Simulation summary

Ti3V2MoB12 (P6/mmm, hexagonal); r2SCAN; calculated band-gap energy: 0.00 eV
BaMnTaN3 (Pnma); r2SCAN; mass density: 7.77 g/cc; energy relative to competing phases: 2 meV/atom; crystal binding energy relative to isolated atoms: 5.71 eV atom⁻¹
BN (F-43m, cubic), compare: structure; LDA against the same structure relaxed again; total energy in the local density approximation minus that of the lower structure in the attempt's report: -61 meV/atom
GaAlTeS (R3m, rhombohedral); r2SCAN's bands and phonons, by Fröhlich's formula; Fröhlich α (electron or hole, whichever is larger) with r2SCAN phonons: 0.4
Na9Li4Fe3Zr3Ti5O27 (P1, triclinic); r2SCAN; energy gain of the lowest magnetic state found (collinear or noncollinear) over the trial's own order: 20.3 meV per magnetic atom; frozen-geometry noncollinear (NCL) energy gain: 9.2 meV per magnetic atom; spin-spin angle θ_ij of the nearest noncollinear pair: 121 °; stabilisation energy of non-collinear magnetic order with respect to the lowest-energy collinear order: 20.3 meV per magnetic atom; energy gain of noncoplanar order over the lowest coplanar or collinear state: 0.0 meV per magnetic atom; energy of the FM state above the lowest magnetic order (collinear or noncollinear): 427 meV per magnetic atom
Ga4O3 (P2_1/c, monoclinic); r2SCAN; formation energy: -1.49 eV atom⁻¹
SrO2 (I4/mmm, tetragonal); r2SCAN+U; average volume per atom: 13.9 Å^3/atom [experiment: volume 13.76 Å³/atom (diffraction)]
Sn2(PO4)F (P2_1/c, monoclinic); r2SCAN+rVV10; average volume per atom: 15.8 Å^3/atom
A15 Mo, without spin polarization; r2SCAN; mass density: 10.03 g/cc; crystal binding energy relative to isolated atoms: 5.52 eV atom⁻¹; Fermi-level density of states: 0.515 per eV per atom [experiment: Mo (Im-3m): density 10.22 g/cm³ (at STP); Mo (bcc, Im-3m): cohesive energy 6.82 eV per atom]
Ti2MoTe4 (P2_1/m, monoclinic); r2SCAN (remark: the magnetic order is undecided); net magnetic moment μ: 0.00 μB/atom
InMoO3 (Pnma, orthorhombic), start: HSE06; DFT (HSE06); HSE06 generalized Kohn–Sham gap underlying the G₀W₀ calculation: 0.70 eV
MgMo4O8 (C2, monoclinic); r2SCAN+U; formation energy: -2.02 eV atom⁻¹
CsBi2VO6 (P-1); r2SCAN+rVV10; G-modulus: 12 GPa; tensile modulus: 33 GPa
ordered FeAs0.5P0.5 (10-1) (P2_1/m, monoclinic); PBEsol; WF: 5.09 eV
YAl3Te6 (P2/m, monoclinic), without spin polarization; r2SCAN+rVV10; mass density: 4.69 g/cc; crystal binding energy relative to isolated atoms: 3.79 eV atom⁻¹
YCoTiI7 (P-1, triclinic); r2SCAN+U+rVV10 (remark: the magnetic order is undecided); maximum local magnetic moment: 2.34 μB; magnetisation μ_0M: 0.03 T
Mg2Pd2H (001) (Cmce, orthorhombic); r2SCAN; E_surf: 1.16 J/m²
V2Cr2C3 (R-3m, rhombohedral); r2SCAN; G-modulus: 156 GPa; tensile modulus: 379 GPa
Sr3MgGeP4 (Pc, monoclinic); r2SCAN; formation energy: -1.01 eV atom⁻¹
Cd2VSbO6 (P2_1/c, monoclinic); r2SCAN+U (remark: the magnetic order is undecided); maximum local magnetic moment: 1.55 μB; magnetisation μ_0M: 0.20 T; lowest energy among non-FM spin configurations, referenced to FM: 1 meV per magnetic atom
Ta2Ni7Se (P4/nmm, tetragonal); r2SCAN+rVV10; net magnetic moment μ: 0.00 μB/atom
TiV2O6 (P4_2/m, tetragonal); r2SCAN+U; B_0: 205 GPa
MnAuSi2 (Pmmn, orthorhombic); r2SCAN; average volume per atom: 13.2 Å^3/atom
MnTiTe2 (R-3m, rhombohedral); r2SCAN+rVV10; maximum local magnetic moment: 4.39 μB; magnetisation μ_0M: 0.00 T; lowest energy among non-FM spin configurations, referenced to FM: -32 meV per magnetic atom
AgHgGa3Sb4 (P-43m); r2SCAN+rVV10; average volume per atom: 28.4 Å^3/atom
Er2Mn3Si (R-3m, rhombohedral); r2SCAN; formation energy: -0.33 eV atom⁻¹
TiWF6 (P-1, triclinic); r2SCAN+U; B_0: 23 GPa
WN2 (P-6m2, hexagonal); r2SCAN; average volume per atom: 9.5 Å^3/atom [experiment: WN2 (R-3m): volume 13.18 Å³/atom (diffraction)]
MnC6O2N10H8 (Aea2, orthorhombic); r2SCAN+rVV10; B_0: 32 GPa
Hf2O3(CO3) (P321); r2SCAN; formation energy: -2.79 eV atom⁻¹
PbAl2O4 (110) (Ama2, orthorhombic); r2SCAN; E_surf: 1.27 J/m²
ScCrF5 (C2/c); r2SCAN+U (remark: the magnetic order is undecided); maximum local magnetic moment: 3.05 μB; magnetisation μ_0M: 0.45 T; lowest energy among non-FM spin configurations, referenced to FM: 0.0 meV per magnetic atom